Simulation summary

DFT-r2SCAN gives monoclinic CdMgO$_{4}$V (Cm, no. 8) (remark: without LO-TO splitting) a highest optical phonon frequency at Γ of 737 1/cm.

In experiments on unstrained Si3N4 (P63/m), the highest zone-centre phonon is 1047 cm⁻¹ (Raman). non-SCC DFTB (tight binding) gives cubic silicon nitride (+2% (111) biaxial strain) (remark: without LO-TO splitting) a highest optical phonon frequency at Γ of 762 1/cm.

DFT-r2SCAN predicts that Rb3AuC4N4 (R3c) (on the lattice of K3AuC4N4) (remark: without LO-TO splitting) has a highest optical phonon frequency at Γ of 2154 1/cm.

DFT-r2SCAN gives orthorhombic K$_{2}$Na$_{2}$Te$_{4}$Ti (C222, no. 21) (-1% (100) biaxial strain) (remark: without LO-TO splitting) a highest optical phonon frequency at Γ of 290 1/cm.

DFT-HSE06 gives cubic NbRu$_{3}$ (Pm$\bar{3}$m, no. 221) (with the lattice vectors of NbNi$_{3}$) (remark: without LO-TO splitting) a highest optical phonon frequency at Γ of 318 1/cm.

PET-OMat-S (machine-learned potential) gives tetragonal PtTa$_{2}$ (I4/mmm, no. 139) (remark: without LO-TO splitting) a highest optical phonon frequency at Γ of 171 1/cm.

DFT-r2SCAN predicts that trigonal As$_{2}$Ba$_{2}$Sr (P$\bar{3}$m1, no. 164) (-0.75% (0001) biaxial strain) (remark: without LO-TO splitting) has a highest optical phonon frequency at Γ of 147 1/cm.

r2SCAN+D3(BJ) gives BiIn2LaTe6 (Cm) (remark: without LO-TO splitting) a highest optical phonon frequency at Γ of 166 1/cm.

PET-MAD-S 1.6 (machine-learned potential) gives tetragonal AuInO$_{4}$Ra$_{2}$ (P4/mmm, no. 123) (+0.75% (110) biaxial strain) (remark: without LO-TO splitting) a highest optical phonon frequency at Γ of 573 1/cm.

DFT-HSE06 predicts that ZrPtGa (P63/mmc) (+1.5% uniaxial strain along [11-20], other dimensions held) (remark: without LO-TO splitting) has a highest optical phonon frequency at Γ of 250 1/cm.

SOGGA predicts that FeSi-type GeRu (ε_[001] = -1%, uniaxial) (remark: without LO-TO splitting) has a highest optical phonon frequency at Γ of 308 1/cm.

DFT-PBEsol predicts that rock-salt ZrN (Fm-3m) (remark: without LO-TO splitting) has a highest optical phonon frequency at Γ of 501 1/cm.

DFT-HSE06 predicts that rhombohedral F$_{6}$GaTl (R$\bar{3}$, no. 148) (remark: without LO-TO splitting) has a highest optical phonon frequency at Γ of 612 1/cm.

MACE-MPA-0+D3(BJ) (machine-learned potential) predicts that monoclinic Cs$_{4}$H$_{4}$S$_{3}$Te (Cm, no. 8) (with the lattice vectors of Rb$_{4}$H$_{4}$TeS$_{3}$) (remark: without LO-TO splitting) has a highest optical phonon frequency at Γ of 4214 1/cm.

r2SCAN+D3(BJ) predicts that orthorhombic Na$_{2}$PdS$_{2}$ (Immm, no. 71) (remark: without LO-TO splitting) has a highest optical phonon frequency at Γ of 337 1/cm.

DFT-r2SCAN predicts that tetragonal Ge$_{3}$Hf$_{4}$SiZr$_{4}$ (I4mm, no. 107) (with the lattice vectors of Zr$_{4}$Ti$_{4}$SiGe$_{3}$) (remark: without LO-TO splitting) has a highest optical phonon frequency at Γ of 374 1/cm.

SevenNet-l3i5 (machine-learned potential) predicts that hexagonal HfZr$_{2}$ (P6/mmm, no. 191) (-0.5% (0001) biaxial strain) (remark: without LO-TO splitting) has a highest optical phonon frequency at Γ of 161 1/cm.

HISS predicts that Ta3NbW2 (P4/mmm) (remark: without LO-TO splitting) has a highest optical phonon frequency at Γ of 207 1/cm.

PET-OMAD-S (machine-learned potential) predicts that orthorhombic Be$_{2}$HgTe$_{4}$Zn (Pmm2, no. 25) (remark: without LO-TO splitting) has a highest optical phonon frequency at Γ of 452 1/cm.

DFT-PBEsol predicts that tetragonal AlGaN$_{4}$Y$_{2}$ (I$\bar{4}$, no. 82) (remark: without LO-TO splitting) has a highest optical phonon frequency at Γ of 659 1/cm.

DFT-r2SCAN gives rhombohedral BaCuGaPd (R3m, no. 160) (+3% (0001) biaxial strain) (remark: without LO-TO splitting) a highest optical phonon frequency at Γ of 167 1/cm.

DFT-PBEsol predicts that rhombohedral Ca$_{2}$Pt$_{3}$Zn (R$\bar{3}$m, no. 166) (remark: without LO-TO splitting) has a highest optical phonon frequency at Γ of 250 1/cm.

SevenNet-0 (machine-learned potential) gives rhombohedral CGaW$_{2}$ (R3m, no. 160) (remark: without LO-TO splitting) a highest optical phonon frequency at Γ of 604 1/cm.

r2SCAN+D3(BJ) predicts that orthorhombic SSeTi (Pmn2$_{1}$, no. 31) (with the lattice vectors of SnSSe) (remark: without LO-TO splitting) has a highest optical phonon frequency at Γ of 337 1/cm.

DFT-PBEsol predicts that cubic gallium niobate (GaNbO$_{4}$) (F$\bar{4}$3m, no. 216) (remark: without LO-TO splitting) has a highest optical phonon frequency at Γ of 1015 1/cm.

DFT-PBEsol gives trigonal AgAu$_{2}$CuIn (P3m1, no. 156) (remark: without LO-TO splitting) a highest optical phonon frequency at Γ of 189 1/cm.

DFT-PBEsol predicts that HfRuRhGa (F-43m) (+4.5% biaxial strain in the (001) plane) (remark: without LO-TO splitting) has a highest optical phonon frequency at Γ of 219 1/cm.

DFT-r2SCAN gives tetragonal AsLa$_{2}$Se (P4/mmm, no. 123) (remark: without LO-TO splitting) a highest optical phonon frequency at Γ of 174 1/cm.

DFT-PBEsol gives rock-salt TaC (Fm-3m) (+3% uniaxial strain along [111], other dimensions held) (remark: without LO-TO splitting) a highest optical phonon frequency at Γ of 530 1/cm.

PET-OMat-S (machine-learned potential) predicts that cubic Mg$_{2}$ScZn (F$\bar{4}$3m, no. 216) (remark: without LO-TO splitting) has a highest optical phonon frequency at Γ of 271 1/cm.

rigid-ion Morse (force field) gives Mg4Zn3O7 (I4/mmm) (remark: without LO-TO splitting) a highest optical phonon frequency at Γ of 686 1/cm.

In experiments on unstrained CdTe (F-43m), the highest zone-centre phonon is 141 cm⁻¹ (Raman scattering). MACE-MPA-0 (machine-learned potential) gives cadmium telluride (CdTe) (ε_[110] = -1.6%, uniaxial) (remark: without LO-TO splitting) a highest optical phonon frequency at Γ of 127 1/cm.